Q: What does r²SCAN give for Ti3MoW2Ge2Si (Amm2)?
A: The DOS within ~0.4 eV of EF is 0.704 states/eV per atom, the max. Γ phonon freq. (computed cell) is 467.0 cm^-1 and the E_mix (ref. Ti3Mo3Ge2Si and Ti3W3Ge2Si, both P-62m) is -1.329 meV per atom.

Task: estimate the GGA-PBEsol result for ε-Ti2N (P42/mnm, tetragonal) (-3% equibiaxial strain in (110)).
Answer: DOS within ~0.2 eV of EF 0.464 states/eV per atom, total energy per atom referenced to zero strain 37.50 meV per atom and average of the two in-plane principal stresses (tension taken as positive) -17.52 GPa

Q: What does HSE06 give for wurtzite-kesterite Ag2ZnSiS4 (-2% uniaxial strain parallel to [001])?
A: The first-shell Ag bond distance (max.) is 2.616 Å and the average lateral strain is 0.697 %.

Q: What does r2SCAN+D3(BJ) give for Zr3S5Te (P3m1, trigonal)?
A: The lattice parameter a is 3.716 Å, the c is 18.08 Å, the density ρ is 4.314 g cm⁻³, the mean nearest-neighbour distance is 2.599 Å, the shortest Te–X distance (X in the first shell) is 2.897 Å and the first-shell Te bond distance (max.) is 2.897 Å.

Task: estimate the GGA-PBEsol result for Sr2OIBr (Ima2, orthorhombic).
Answer: G_Hill 9.24 GPa, Hill Young's modulus EH 24.98 GPa, max. Γ phonon freq. (computed cell) 461.4 cm^-1, E_mix (ref. Sr2OI2 and Sr2OBr2, both Ibam) 8.712 meV per atom, ν (Hill average) 0.351 and polycrystalline P-wave velocity 2.966 km/s

Q: What does GGA-PBEsol give for Sc3Pt2 (P-3m1)?
A: The lowest zone-center optical phonon frequency (negative if imaginary) is 95.09 cm^-1, the basal-plane resistivity due to electron-phonon scattering at 300 K is 18.40 micro-ohm cm, the c-axis electron-phonon resistivity at 300 K is 14.86 micro-ohm cm, the total EPC strength λ is 0.213 and the average distance an electron travels between collisions at 300 K is 10.25 nm.

Task: estimate the WC result for Cs2RbRhCl6 (Fm-3m, cubic) (+3% shear, axes [110] and [001]).
Answer: total energy per atom referenced to zero strain 0.163 meV per atom and shear stress 0.063 GPa

Q: What does B3LYP give for ordered In0.75Al0.25P0.25As0.75 (Pmm2, orthorhombic) (under an applied pressure of 4 GPa)?
A: The computed energy band gap is 1.35 eV.

Task: estimate the r²SCAN result for CsBeBrCl2 (Cc, monoclinic).
Answer: computed lowest direct bandgap 5.880 eV

Q: What does GFN1-xTB (tight binding) give for BN (P-6m2)?
A: The computed lowest direct bandgap is 3.971 eV.
In the lab, BN (hexagonal (h-BN), P63/mmc) shows a smallest direct gap of 6.45 eV (film, doped, 300 K, photocurrent excitation spectroscopy).

Q: What does GGA-PBEsol give for Co2NiIn3 (P4/mmm, tetragonal)?
A: The DOS within ~0.4 eV of EF is 0.705 states/eV per atom, the spin polarization near EF is -11.20 %, the max. Γ phonon freq. (computed cell) is 218.5 cm^-1 and the largest local spin magnetic moment μ_spin is 0.615 Bohr magnetons.

Q: What does GGA-PBEsol give for ordered In0.25Al0.75P0.5Sb0.5 (Cm, monoclinic) (remark: without LO-TO splitting)?
A: The maximum zone-center phonon frequency (no LO-TO splitting) is 425 cm^-1.

Q: What does r²SCAN give for ordered K1.5Na0.5N2I (Cm, monoclinic)?
A: The density ρ is 2.762 g cm⁻³, the mean nearest-neighbour distance is 2.178 Å, the lattice parameter a is 15.33 Å, the lattice parameter b is 4.491 Å, the c is 7.927 Å and the conventional unit cell angle β is 97.53 deg.

Task: estimate the GGA-PBEsol result for Mo4Rh3Pt (Fmm2, orthorhombic).
Answer: formation energy per atom -0.27 eV/atom

Task: estimate the HSE06 result for Cs2CaS2 (Ibam, orthorhombic).
Answer: max. Γ phonon freq. (computed cell) 302.9 cm^-1

Task: estimate the PET-OMAD-S (machine-learned potential) result for ordered CdSnS1.5Se0.5 (R3m, rhombohedral).
Answer: G_Hill 23.60 GPa, Hill Young's modulus EH 63.12 GPa, stiffness matrix element C11 93.34 GPa, stiffness matrix element C12 45.50 GPa, stiffness matrix element C13 53.82 GPa and stiffness matrix element C33 89.03 GPa